{"compound": "AlPt2CaSr", "space_group": "Imm2", "method": "PET-MAD-S 1.6 (machine-learned potential)", "volume per atom [Å^3/atom]": 22.6}
{"compound": "Zr3S5Te", "space_group": "P3m1", "method": "optB88-vdW", "volume per atom [Å^3/atom]": 23.9}
{"compound": "CuAu2SrGe", "space_group": "Imm2", "method": "BEEF-vdW", "volume per atom [Å^3/atom]": 22.3}
{"compound": "cubic diamond (C)", "lab value": "volume = 5.67 Å³/atom (303 K, diffraction)", "method": "MACE-MPA-0 (machine-learned potential)", "volume per atom [Å^3/atom]": 5.7}